DFT (r2SCAN) run on GaRh3Sc2 [P-3m1], (10-14) slab finished: adsorption energy of whole CH4 in r2SCAN = -0.20 eV
DFT (r2SCAN) run on GeIrTi [Ima2], (101) slab finished: surface energy = 1.52 J/m²
r2SCAN+rVV10 run on Hg2Se3Zn [Cc], (010) slab finished: surface energy = 0.37 J/m²
the study of adsorption in BEEF-vdW (on RPBE's structures) run on AgHf2Re [Fm-3m], (110) slab, slab: large finished: spread of the adsorption energy of H over BEEF-vdW's ensemble = 0.05 eV, spread of the adsorption energy of OH over BEEF-vdW's ensemble = 0.23 eV, spread of the adsorption energy of H less that of OH over BEEF-vdW's ensemble = 0.24 eV
HSEsol run on CsNaTe [P4/nmm] finished: magnetic moment = 0.00 μB per atom
DFT (r2SCAN) run on O10SnTi4 [P-421m], neutral O vacancy defect finished: change of the net moment by a vacancy = 0.00 μB
DFT (r2SCAN) run on Ni3Pu2Si [P63/mmc] finished: magnetic moment = 0.00 μB per atom
DFT (r2SCAN) run on arsenopyrite-type AsFeSe finished: density = 7.40 g/cm³, energy above competing phases = 82 meV/atom, cohesive energy = 3.56 eV/atom; vs expt.: density = 7.24 g/cm³ (arsenopyrite type, 298 K, X-ray density)
hybrid DFT (HSE06) run on Ca3PbS4 [R-3m] finished: theoretical least direct gap = 3.02 eV, theoretical band gap with spin-orbit coupling = 2.61 eV
DFT (r2SCAN) run on Ca2Pd5As2 [P4/mmm] finished: magnetic moment = 0.00 μB per atom
DFT (r2SCAN) run on CaO4Rh2 [Pnma] finished: electronic permittivity by r2SCAN = 7.86
DFT-PBEsol run on C4HfTi5 [C2/m], (11-2) slab finished: surface energy = 2.00 J/m²
DD-r2SCANH with spin-orbit coupling run on hexagonal O3TiZn finished: excess of the least direct gap over the band gap by DD-r2SCANH = 0.02 eV
DFT (r2SCAN) run on InLaO [P4/nmm], (101) slab finished: surface energy = 0.59 J/m²
DFT (r2SCAN) run on LaRu2SiC [Cmcm], no spin finished: formation energy = -0.61 eV per atom
r2SCAN+rVV10 run on Mg2PtSr [Cmcm] finished: volume = 24.6 Å³ per atom
r2SCAN+D4 run on Er2I2Sb [P-3m1] finished: formation energy = -1.46 eV per atom
DFT (r2SCAN) run on PrRh2Zn4 [P42/mnm], (100) slab finished: surface energy = 1.24 J/m²
r2SCAN+rVV10 run on BaPd2Bi2 [P21/m] finished: magnetic moment = 0.00 μB per atom
band alignment in G0W0 (on r2SCAN's bands) run on Cd4TeSe2S [I-42m], (110) surface, against: CdTe finished: ionisation energy by G0W0 = 6.71 eV, electron affinity by G0W0 = 4.94 eV, barrier for electrons from CdTe by G0W0 = -0.45 eV, barrier for holes from CdTe by G0W0 = 0.42 eV, limiting barrier from CdTe by G0W0 = -0.45 eV
revTPSS run on N4Sc2Zr3 [P-3m1] (remark: the magnetic order is undecided) finished: largest atomic moment = 0.05 μB, magnetisation = 0.03 T, size of the spin polarisation at Fermi level = 27 %
r2SCAN+rVV10 run on DyBiTe3 [R3m] (remark: 4f moments left out) finished: magnetic moment = 0.00 μB per atom
DFT (r2SCAN) run on CaGaZn3 [I4mm] finished: magnetic moment = 0.00 μB per atom
r2SCAN+rVV10 run on Ge2NaO6Sc pyroxene finished: volume = 12.3 Å³ per atom; vs expt.: volume = 12.38 Å³/atom (293 K, diffraction)